1. SiSn in Iba2, No. 45: DFT (PBEsol) (remark: without LO-TO splitting) highest Γ-point phonon frequency 412 cm-1
2. Au2HgGeTe4 in I-42m, No. 121, +1% [100] uniaxial strain: DFT (PBEsol) (remark: without LO-TO splitting) highest Γ-point phonon frequency 201 cm-1
3. NiO2F2 in P-1, No. 2, +2.4% [010] uniaxial strain: r²SCAN+rVV10 (remark: without LO-TO splitting) highest Γ-point phonon frequency 1254 cm-1
4. Co2STe in P-4m2, No. 115: r2SCAN meta-GGA (remark: without LO-TO splitting) highest Γ-point phonon frequency 486 cm-1
5. α′-Ag3In in Pm-3m, No. 221, +3.6% [110]/[001] shear strain: HSE06 hybrid DFT (remark: without LO-TO splitting) highest Γ-point phonon frequency 148 cm-1
6. LuTaGe4 in Amm2, No. 38: PET-OMAD-S (machine-learned potential) (remark: without LO-TO splitting) highest Γ-point phonon frequency 236 cm-1
7. kesterite Cu2ZnGeS4 in I-4, +1.5% biaxial strain in the (110) plane: DFT (PBEsol) (remark: without LO-TO splitting) highest Γ-point phonon frequency 354 cm-1
8. YZr4O9 in P1, No. 1, P = 5 GPa: r2SCAN meta-GGA (remark: without LO-TO splitting) highest Γ-point phonon frequency 673 cm-1
9. Mg2PbGeBi4 in I-4, No. 82: MACE-MPA-0 (machine-learned potential) (remark: without LO-TO splitting) highest Γ-point phonon frequency 244 cm-1
10. NiAs-type IrSn in P63/mmc, +0.5% biaxial strain in the (11-20) plane: HSE06 hybrid DFT (remark: without LO-TO splitting) highest Γ-point phonon frequency 175 cm-1
11. K2CdSiS3Te in Cm, No. 8, lattice parameters set to Ag2CdSiS3Te values: HSE06 hybrid DFT (remark: without LO-TO splitting) highest Γ-point phonon frequency 590 cm-1
12. Rb4AuBr2Cl in P2/m, No. 10: PET-OMAD-S (machine-learned potential) (remark: without LO-TO splitting) highest Γ-point phonon frequency 106 cm-1
13. Ca2TiGeO6 in Fm-3m: rigid-ion Morse (force field) (remark: without LO-TO splitting) highest Γ-point phonon frequency 973 cm-1
14. beta-gallium monosulfide in P63/mmc, No. 194, +3% [11-20] uniaxial strain, lateral dimensions fixed: optB88-vdW (remark: without LO-TO splitting) highest Γ-point phonon frequency 346 cm-1 [measured: unstrained GaS (layered hexagonal, P63/mmc): highest zone-centre phonon 359 cm⁻¹ (Raman spectroscopy)]
15. InAl4P4As in R3m, No. 160, +2% [1-100] uniaxial strain: r2SCAN meta-GGA (remark: without LO-TO splitting) highest Γ-point phonon frequency 468 cm-1
16. Rb3AgTe in P63/m, No. 176: DFT (PBEsol) (remark: without LO-TO splitting) highest Γ-point phonon frequency 192 cm-1